We ran r2SCAN+D3(BJ) on ordered HfS₁.₂₅Te₀.₇₅ (Pm) and found that its cell volume per atom is 25.9 Å3/atom.

When Al₃Rh₂Ti (P4/mmm) is calculated with r2SCAN (remark: without LO-TO splitting), the highest-frequency Γ mode without LO–TO splitting is 399 cm^-1.

When MgSiO₃ (Ibam) (under +2.25% shear between [001] and [010]) is calculated with PET-OMat-S (machine-learned potential) (remark: without LO-TO splitting), the highest-frequency Γ mode without LO–TO splitting is 1086 cm^-1. Experimentally, unstrained MgSiO3 (R-3) has a highest zone-centre phonon of 802 cm⁻¹ (powder, 293 K, Raman spectroscopy).

When K3GeSe3 (C2/m) is calculated with HSE06, the calculated VBM–CBM gap is 2.83 eV.

We ran PBEsol on SrGe₂Te₃ (P3̄m1) (in the SrSn₂Te₃ lattice) and found that its softest optical mode frequency at q = 0 (negative if unstable) is -72.79 cm^-1.

When RbTlTeSe4 (Cm) is calculated with PBEsol, the shear sound speed (polycrystalline) is 1.334 km/s and the θ_D from elastic constants is 143.4 K.

We ran Tersoff (force field) on wurtzite GaN (+3% biaxial (101̄0) strain at constant perpendicular cell length) and found that its strain energy is 28.87 meV per atom and its average of the two in-plane principal stresses (tension taken as positive) is 12.74 GPa.

When SrCaAg₂Cl₆ (R3) is calculated with PBEsol, the cell volume per atom is 25.8 Å3/atom.

We ran r2SCAN on PdErSb (F4̄3m) and found that its cell volume per atom is 23.3 Å3/atom.

When Au₆Mg₃CaLi₂ (Cmmm) is calculated with LDA, the calculated VBM–CBM gap is 0.00 eV.

We ran PET-MAD-S 1.6+D3(BJ) (machine-learned potential) on hexagonal La2O3 (P-3m1) (+1.2% shear strain between [0001] and [11-20]) and found that its strain energy is 0.388 meV per atom and its shear stress σ_s is 0.642 GPa.

When PtCd5 (Cmmm) is calculated with PBEsol, the softest optical mode frequency at q = 0 (negative if unstable) is 69.38 cm^-1.

When AgScRb₂Cl₆ (Fm3̄m) is calculated with PBEsol, the cell volume per atom is 26.8 Å3/atom.

We ran r2SCAN+SOC on Pb₂Cs₂I₄ClBr (Amm2) and found that its hole effective mass (harmonic mean over directions) is 0.170 m₀.

We ran LDA on Sn₂ZrO₆ (P3̄1m) and found that its conduction-band effective mass is 0.38 m₀.

We ran r2SCAN on MgRh2In (Fm-3m) and found that its D(E) averaged from about 0.2 eV below to about 0.2 eV above E_F is 0.317 states/eV per atom and its average v_F is 7.319 10⁵ m/s.

When Ga₄InAuY (P4/mmm) is calculated with HSE03+SOC, the calculated VBM–CBM gap is 0.00 eV.

When delafossite AlAgO₂ (R3̄m) is calculated with r2SCAN+D4, the cell volume per atom is 10.9 Å3/atom. In experiments on AlAgO2 (P63/mmc), the volume is 11.09 Å³/atom (diffraction).

When RuMoTaTi (P4mm) is calculated with SevenNet-l3i5 (machine-learned potential), the cell volume per atom is 15.8 Å3/atom.

When La₃CSn (Pm3̄m) is calculated with r2SCAN, the crystal density is 6.383 g/cm3, the average distance from each atom to its closest neighbor is 2.827 Å, the a-axis lattice constant is 5.222 Å and the mean distance between the tin site and the 12 closest atoms is 3.693 Å. Experiment gives La3CSn (Pm-3m) a = 5.133 Å (cubic antiperovskite).

We ran AFQMC on AlHI (Immm) and found that its energy of cohesion is 2.408 eV atom⁻¹.

We ran r2SCAN+D3(BJ) on Zn₂SiGeSe₆ (R3) and found that its a-axis lattice constant is 6.364 Å, its lattice constant c is 18.68 Å, its crystal density is 5.361 g/cm3, its average distance from each atom to its closest neighbor is 2.397 Å, its minimum first-shell distance around Si is 2.468 Å and its longest Si bond length in the first coordination shell is 2.476 Å.

When Sn3Pb3C4Ge2 (Cm) is calculated with PBEsol, the bulk modulus K is 79 GPa.

When Hf3TaPt8 (Immm) is calculated with PBEsol, the cell volume per atom is 16.6 Å3/atom.